Computed values

vdW-DF3-opt2 gives Li$_{5}$PS [P4/mmm] a volume per atom of 14.0 Å³ per atom. rVV10 predicts that C$_{28}$H$_{26}$Sn$_{2}$ [P$\bar{1}$] has a volume per atom of 10.3 Å³ per atom. MACE-MPA-0 (machine-learned potential) predicts that Sr$_{2}$IrPtO$_{6}$ [P$\bar{3}$m1] has a volume per atom of 14.6 Å³ per atom. rev-vdW-DF2 gives Zn$_{2}$CrS$_{4}$ [Aem2] a volume per atom of 20.9 Å³ per atom. PET-OMat-S (machine-learned potential) gives VNi$_{7}$ [Fm$\bar{3}$m] ((001) biaxial strain, ε = +2%) a strain-induced change in total energy of 5.951 meV per atom and a mean biaxial stress (tension positive) of 4.172 GPa. DFT-r2SCAN predicts that Cu$_{6}$Ga [R$\bar{3}$m] has an enthalpy of formation of -0.03 eV per atom. EAM (force field) gives TaWCo3 [Cc] (remark: doubtful: it relaxed to a cell whose proportions differ from the given one's by over 8%) a volume per atom of 13.2 Å³ per atom. MACE-MPA-0 (machine-learned potential) predicts that ordered Cs$_{0.5}$Na$_{0.5}$Mg$_{0.5}$Cd$_{0.5}$Bi [Pmm2] has a bulk modulus K of 16 GPa. DFT-r2SCAN gives Pd6In [R-3] a volume per atom of 15.7 Å³ per atom. DFT-HSE06 predicts that V$_{5}$WRu$_{4}$ [P4/mmm] has an elastic stiffness constant C$_{33}$ of 389.8 GPa, an elastic stiffness constant C$_{44}$ of 102.5 GPa, a Poisson's ratio ν$_{H}$ in the Hill approximation of 0.346, a longitudinal acoustic velocity (polycrystalline average) of 6.272 km s⁻¹, a polycrystalline shear wave velocity of 3.039 km s⁻¹ and a θ$_{D}$ from elastic constants of 428.6 K. BLYP predicts that SrAg2SnS4 [I222] (-2.4% uniaxial strain along [010]) (remark: doubtful: it relaxed to a cell whose proportions differ from the given one's by over 8%) has a strain-induced change in total energy of 0.511 meV per atom and a uniaxial stress (tension positive) of -0.255 GPa. AM05+U gives RbGdSeS [P2/m] a maximum local spin moment of 6.885 Bohr magnetons. DFT-HSE06 gives PbGe$_{3}$C$_{2}$ [P3m1] a density of states within about 0.2 eV of the Fermi energy of 0.097 states/eV per atom. MACE-MPA-0 (machine-learned potential) gives Gd2NiZn3 [Pmm2] a bulk modulus K of 61 GPa. WC gives TaB$_{2}$ [P6/mmm] (keeping the CrB$_{2}$ lattice) a density of states within about 0.2 eV of the Fermi energy of 0.209 states/eV per atom and a mean carrier speed at the Fermi energy of 11.89 10⁵ m/s. SOGGA predicts that TlUF$_{6}$ [R$\bar{3}$] has a magnetic moment of 0.12 Bohr magnetons per atom. GLLB-SC predicts that C6H4ClNO2 [P1] has a calculated energy band gap of 4.77 eV. rev-vdW-DF2 gives TiTe$_{2}$ [P6$_{3}$mc] a calculated energy band gap of 0.00 eV. In experiments on TiTe2 (P-3m1), the band gap is 0 eV (metallic, no gap). N12 gives PtN$_{2}$ [Pa$\bar{3}$] (ε$_{biax}$ = -1.5% in the (111) plane, all other strains zero) a calculated energy band gap of 1.70 eV. DFT (LDA) predicts that ordered PtS$_{0.6}$Se$_{1.2}$Te$_{0.2}$ [P3m1] ((0001) biaxial strain, ε = +2.25%) has a density of states within about 0.4 eV of the Fermi energy of 0.295 states/eV per atom. DFT-r2SCAN gives ordered Hf$_{0.5}$Ti$_{1.5}$Sn [P3m1] a volume per atom of 19.0 Å³ per atom. vdW-DF3-opt2 gives chalcopyrite CuAlSe$_{2}$ (uniaxial strain ε = -0.5% along [001]) a calculated minimum direct band gap of 0.925 eV. Measurements on unstrained CuAlSe2 (I-42d) find a band gap of 2.67 eV (direct). MS1 predicts that ReIr$_{3}$ [P6$_{3}$/mmc] has an enthalpy of formation of -0.15 eV per atom. DFT-PBEsol predicts that Cu$_{3}$Pd$_{3}$C$_{2}$ [R32] has a volume per atom of 12.0 Å³ per atom.